Simulation summary

[GW (G₀W₀@PBE)] Sb2SSeTe (R3m): calculated band gap = 0.64 eV
[DFT (PBE)] shandite-type Co3Sn2S2, -1% biaxial strain in the (0001) plane: net magnetic moment μ = 0.14 μB/atom; vs experimental value: unstrained Co3Sn2S2 (shandite, R-3m): saturation moment per atom = 0.1329 μB (magnetometry)
[DFT (PBEsol)] MoW3Se8, sheet: calculated band gap = 1.58 eV
[MACE-MPA-0 (machine-learned potential)] InGa4AlP6 (R3), -2% biaxial strain in the (0001) plane: atomic volume = 21.2 Å3/atom
[r2SCAN meta-GGA] TaRu6N7 (R-3) (remark: doubtful: the average over energy may be far from the value at the Fermi level itself, and can even change the other way): average DOS within approximately ±0.4 eV of the Fermi level = 0.460 states/eV per atom
[PET-MAD-S 1.6+D3(BJ) (machine-learned potential)] Si6GeC5 (P31m), +3% uniaxial strain along [11-20]: atomic volume = 11.8 Å3/atom
[SevenNet-0 (machine-learned potential)] Sr2AlNbO6 (strontium aluminum niobate) (P4/mmm) (remark: without LO-TO splitting): highest-frequency Γ mode without LO–TO splitting = 726 1/cm
[DFT (PBEsol)] NbWTe4, sheet: E_vac − EF = 5.00 eV
[DFT (PBE)] InGaSSe, sheet, -1% uniaxial strain along a shortest lattice vector (remark: doubtful): ionization potential (IP) = 5.87 eV
[r2SCAN meta-GGA] R8 elemental silicon, +2% biaxial strain in the (0001) plane: atomic volume = 18.8 Å3/atom; vs experimental value: unstrained Si (Fd-3m): volume = 20.02 Å³/atom (diffraction)
[r2SCAN meta-GGA] BaPbSn2O6 (P4/mmm): atomic volume = 13.9 Å3/atom
[MACE-MPA-0 (machine-learned potential)] B2 nickel monoaluminide, on the lattice of IrAl: longitudinal wave velocity of the polycrystalline aggregate = 5.013 km s⁻¹, S-wave velocity of the polycrystalline material = 2.695 km s⁻¹, θD from the mean sound velocity = 375.0 K
[AM05] MgZrH3 (Cmcm) (remark: doubtful: it includes the strain energy of another functional's geometry): ΔEf = -0.30 eV atom⁻¹
[DFT-LDA] fcc nickel: average DOS within approximately ±0.2 eV of the Fermi level = 1.624 states/eV per atom, average electron speed at the Fermi level = 2.899 10⁵ m/s, near-EF spin polarization = -78.02 %, largest local spin magnetic moment μ_spin = 0.616 μ_B; vs experimental value: ordered moment = 0.62 μB (for Ni, neutron scattering)
[vdW-DF-cx] SiSn (R-3m): calculated band gap = 0.00 eV
[rSCAN] WS2, sheet, +4.5% uniaxial strain along a shortest lattice vector, other dimensions held: calculated min. direct gap = 1.631 eV